formula, space group, case, method, remark, result, lab value
Ta3Ru5B2, P4/mbm, -3.6% uniaxial strain along [110], PET-MAD-S 1.6 (machine-learned potential), -, volume 13 Å^3/atom, -
W3SnSSe7, P3m1, -, DFT (PBE), -, "near-Fermi-level density of states (DOS, window half-width ≈ 0.4 eV) 0.172 states/eV per atom", -
TiCu, P-6m2, at 4.5 GPa, SCAN, -, "near-Fermi-level density of states (DOS, window half-width ≈ 0.2 eV) 1.036 states/eV per atom; Fermi-surface average of v_F 3.043 10⁵ m/s", -
CuZnS2, P3m1, -, PET-MAD-S 1.6 (machine-learned potential), without LO-TO splitting, highest phonon wavenumber at q = 0 (without LO–TO splitting) 322 cm⁻¹, -
Ge2SbAlTe5, P3m1, -, optB86b-vdW, doubtful: it includes the strain energy of another functional's geometry, heat of formation -0.2 eV per atom, -
CrMnV2O8, C2/m, -, DFT-LDA, -, heat of formation -2.4 eV per atom, -
SnGe, I-4m2, -, rev-vdW-DF2, -, "near-Fermi-level density of states (DOS, window half-width ≈ 0.2 eV) 0.429 states/eV per atom; Fermi-surface average of v_F 12.29 10⁵ m/s", -
GaAl2As3, Cc, -, DFT (PBE), doubtful, electron effective mass 0.33 m_0, -
SnGe4STe4, R3m, +0.75% biaxial strain in the (11-20) plane, rev-vdW-DF2, -, strain perpendicular to the (11-20) plane -0.376 %, -
RbMg2AsSe, I-4m2, -, r2SCAN meta-GGA, -, theoretical E_g (direct) 1.096 eV, -
BiVS4, P2/m, +0.75% uniaxial strain along [010], DFT-LDA, "doubtful: the average over energy may be far from the value at the Fermi level itself, and can even change the other way", "near-Fermi-level density of states (DOS, window half-width ≈ 0.2 eV) 0.359 states/eV per atom", -
Ba2YNbO6, Fm-3m, -, r2SCAN meta-GGA, -, polycrystalline shear modulus in the Voigt-Reuss-Hill approximation 85.04 GPa; Hill-averaged Young's modulus 214.1 GPa; elastic constant C11 293.5 GPa; elastic constant C12 75.12 GPa; elastic constant C44 71.90 GPa, Young's modulus 217 GPa (nanoindentation)